Calculated properties

Within AMSET (on r2SCAN's bands), Sr3Ga3N5 in P-1, No. 2 (wavelength: 470, thickness: 400, diameter: 20, bias: 0.8, gap: HSE06, bands: semilocal) is found to have an electron mobility in the photodiode of 156.2 cm²/(V s) and a photodiode hole mobility μ_h of 9.8 cm²/(V s).

Within r2SCAN, ScNbP in Pnma, No. 62 is found to have a formation energy of -1.16 eV per atom.

Within r2SCAN, alpha-SrGeO3 is found to have an atomic volume of 16.0 Å³/atom. In experiments on SrGeO3 (C2/c), the volume is 15.91 Å³/atom (293 K, diffraction).

Within phonons alone in r2SCAN, at 300 K, Na3Pd4Ge4 in I-43m, No. 217 is found to have an electron λ_mfp (300 K, r2SCAN, any SOC correction applied) of 8.0 nm and a r2SCAN electron-phonon resistivity at 300 K, SOC-corrected where applicable of 27.12 μΩ cm.

Within r2SCAN, ThCo2Ga3 in P6/mmm, No. 191 is found to have a maximum atomic magnetic moment μ_max of 0.76 Bohr magnetons, a net magnetization of 0.00 T, an absolute value of the spin polarization at E_F of 0.00 % and an energy advantage of parallel spin alignment over the best alternative arrangement of -19 meV per magnetic atom.

Within r2SCAN, the (105) face of SrCdBi2 in I4/mmm, No. 139 is found to have a WF of 3.63 eV.

The (110) face of OsSi in Pm-3m, No. 221 was studied in r2SCAN, where its WF equals 5.10 eV.

Within r2SCAN, harmonic, Mn3Co3Ga2 in P-4m2, No. 115 is found to have a frequency of the lowest-lying optic mode at the Brillouin-zone centre (r²SCAN, imaginary taken as negative) of 124 1/cm, a highest Γ-point phonon frequency without LO-TO splitting (r2SCAN) of 302 1/cm, a lowest cell-doubling phonon frequency (r2SCAN, negative if imaginary) of 85 1/cm, a phonon ω_min (r2SCAN, negative if imaginary, else 0) of 0 1/cm, a highest lattice vibrational frequency from the r2SCAN meta-GGA of 302 1/cm and a mean vibrational frequency from the r²SCAN functional of 207 1/cm.

MoRuBe in Pnma, No. 62 was studied in r2SCAN+rVV10, from the optical spectrum, where its Drude plasma frequency equals 2.60 eV.

Within r2SCAN+rVV10, HoAu3Al7 in R-3c, No. 167 is found to have an atomic volume of 17.6 Å³/atom. As measured, it has a volume of 17.58 Å³/atom (diffraction).

Within r2SCAN with the coupling to phonons, TiNbC2 in R-3m, No. 166 is found to have a Sommerfeld constant γ from r2SCAN of 4.49 mJ/(mol K²).

Within r2SCAN+rVV10, MgZn4Te5 in P3m1, No. 156 is found to have a shear modulus G of 21 GPa and a Young's modulus of 55 GPa.

Y6Al3O in Cmc21, No. 36 was studied in r2SCAN (remark: the magnetic order is undecided), where its net magnetization equals 0.07 μ_B/atom.

TiSn2O4 in Pbam, No. 55 (no spin) was studied in r2SCAN+rVV10, where its atomic volume equals 15.1 Å³/atom.

Within r2SCAN, NaBaP in P-62m, No. 189 is found to have a r2SCAN phonon thermal conductivity in the a direction at 300 K from Boltzmann transport theory of 1.81 W/mK, a component of the lattice thermal conductivity tensor along b at 300 K (DFT-r2SCAN, BTE) of 1.81 W/mK, a lattice contribution to the c-axis thermal conductivity at 300 K from Boltzmann transport theory at the r2SCAN level of 2.50 W/mK, a mean free path above which phonons carry half of the heat at 300 K (Boltzmann transport, r²SCAN) of 28.1 nm, a r2SCAN-BTE orientationally averaged lattice thermal conductivity at 300 K in the isotopically pure limit of 2.04 W/mK and a four-phonon scattering fraction for heat-carrying modes at 300 K from the Boltzmann transport equation with r2SCAN of 6.9 %.

Zn2TeSe in R3m, No. 160 was studied in AMSET without the carriers' screening of phonons (r2SCAN's bands fitted to HSE06's, with spin-orbit coupling), where its n-type carrier mobility at 900 K computed with AMSET equals 93 cm²/(V s), its Seebeck coefficient calculated with AMSET at 900 K and an electron concentration of 10¹⁹ cm⁻³ equals -209 uV/K, its electron mobility μ_e at 900 K along the second-highest-mobility axis (AMSET) equals 98 cm²/(V s), its Fröhlich scattering rate for electrons in the pristine material at 900 K equals 100.4 per ps, its relative contribution of polar optical phonons to electron scattering in the pure crystal at 900 K equals 95 % and its electrical conductivity at an electron concentration of 10¹⁹ cm⁻³ and 900 K (AMSET) equals 122 S/cm.

Within r2SCAN, the (101) face of Zn2WO4 in Imm2, No. 44 (remark: may be polar) is found to have a surface energy γ of 0.92 J/m2.

The (01-18) surface of Sc4SiTe3 in R-3m was studied in r2SCAN, where its surface energy γ equals 0.54 J/m2.

Within r2SCAN, Fe2CoAl in Pmmm, No. 47 is found to have a bulk elastic modulus of 162 GPa.

Within Boltzmann equation in r2SCAN, Mn3OF5 in Cmmm, No. 65 (temperature: 300) (remark: without scattering by spins) is found to have a mean phonon thermal conductivity at 300 K calculated with the r2SCAN functional of 5.36 W/mK, a minimum over directions of the lattice thermal conductivity κ_l at 300 K from r2SCAN Boltzmann transport of 4.38 W/mK and a κ_L,max/κ_L,min at 300 K (r2SCAN, BTE) of 1.61.

SrAu2Sb2 in P21/m was studied in PBEsol, where its ρ(300 K) equals 43.2 μΩ cm.

The (110) face of PtSnO4 in I41md, No. 109 was studied in r2SCAN, where its surface energy γ equals 1.76 J/m2.

Within r2SCAN+rVV10, Au2GaBS4 in I-4, No. 82 is found to have an atomic volume of 18.3 Å³/atom.

LiSbO3 in R3c, No. 161 was studied in HSE06, where its calculated minimum direct band gap equals 3.89 eV and its calculated SOC-corrected band gap equals 3.78 eV.

La2MgFeO6 in C2/m, No. 12 was studied in r2SCAN with the gap of HSE06, with independent particles, where its imaginary part of the film's refractive index at 193 nm equals 0.55 and its optical constant n of the film at a wavelength of 193 nm equals 2.16.

Within r2SCAN, Y5GeSi2 in I4/mcm is found to have a formation energy of -0.77 eV per atom.

chalcopyrite AgAlTe2 was studied in r2SCAN with the gap of HSE06, with independent particles, where its imaginary part of the film's refractive index at 365 nm equals 0.89 and its optical constant n of the film at a wavelength of 365 nm equals 3.75.

Within r2SCAN+rVV10, the (001) face of Hf2NbTe2 in I4/mmm, No. 139 is found to have a WF of 4.00 eV.

Within r2SCAN+rVV10, chalcopyrite CdSiP2 is found to have a bulk elastic modulus of 86 GPa. Experiment gives it a bulk modulus of 97 GPa (chalcopyrite).

LaPd3Se4 in Pm-3n was studied in r2SCAN, where its formation energy equals -0.99 eV per atom.

CaRhIn in Pnma, No. 62 was studied in phonons alone in r2SCAN, at 300 K, where its electron λ_mfp (300 K, r2SCAN, any SOC correction applied) equals 9.1 nm and its phonon contribution to the electrical resistivity at 300 K equals 18.53 μΩ cm.

Hf5Sn3O in P63/mcm, No. 193 was studied in r2SCAN, where its bulk elastic modulus equals 141 GPa.